Simulation summary

CuPt-ordered InAlP2 (R3m) by PBE+D3 => mean atomic volume 23 Å3/atom
CuN4Sc2Si (P-6m2, no. 187) by SevenNet-l3i5 (machine-learned potential) => shear modulus (VRH average) 21.35 GPa, isotropic Young's modulus in the Voigt–Reuss–Hill (VRH) scheme 61.10 GPa, elastic constant C11 156.7 GPa, elastic constant C12 142.4 GPa, elastic constant C13 129.8 GPa, elastic constant C33 212.3 GPa
AlGaIn2N4 (Cm, no. 8), biaxially strained by +1% in the (001) plane by HSE06@PBE => calculated minimum vertical band gap 1.682 eV
Ba2NbO6Ti (P4/mmm, no. 123) by PET-OMAD-S (machine-learned potential) => mean atomic volume 13 Å3/atom
polar orthorhombic zirconia, biaxially strained by +1% in the (001) plane by PET-MAD-S 1.6 (machine-learned potential) => mean atomic volume 12 Å3/atom [experiment: unstrained ZrO2 (Pca21): volume = 11.28 Å³/atom (diffraction)]
Au7Pd (Cmmm, no. 65), -1% [100] uniaxial strain by WC => density of states within about 0.2 eV of the Fermi energy 0.314 states/eV per atom, uniaxial stress σ (positive in tension) -0.372 GPa
quartz (silica) (P3221, no. 154) by non-SCC DFTB (tight binding) => mean atomic volume 12 Å3/atom [experiment: volume = 12.58 Å³/atom (diffraction)]
N4TiZr3 (P4/mmm, no. 123), biaxially strained by +0.75% in the (001) plane by PBE => lowest Γ-point phonon frequency excluding acoustic modes (imaginary reported as negative) 136.5 cm⁻¹
Ag3Sn2Zn3 (Pmm2, no. 25) by PBEsol => density of states within about 0.2 eV of the Fermi energy 0.286 states/eV per atom
AsGaInSb (P3m1, no. 156) by SCAN => density of states within about 0.2 eV of the Fermi energy 0.108 states/eV per atom
SnGeSSe (Pm), +1.5% biaxial strain in the (001) plane by rVV10 => calculated band gap 0.9 eV
CO8Si3 (C2, no. 5) by PBEsol => lowest Γ-point phonon frequency excluding acoustic modes (imaginary reported as negative) 80.57 cm⁻¹
LiPtSc2 (Fm-3m, no. 225) by PBEsol => density of states within about 0.2 eV of the Fermi energy 0.719 states/eV per atom, average electron speed at the Fermi level 2.328 10⁵ m/s
sodium hydrosulfide (NaSH) (P4/nmm, no. 129) by LDA => ΔE relative to Pbcm 33.92 meV/atom
Fe2PSe5 (Imma, no. 74) by PBEsol => formation energy 0.1 eV atom⁻¹
TaNbFe4In2 (R-3m), on the lattice of TaNbFe4Al2 by PBE (remark: doubtful) => density of states within about 0.2 eV of the Fermi energy 0.152 states/eV per atom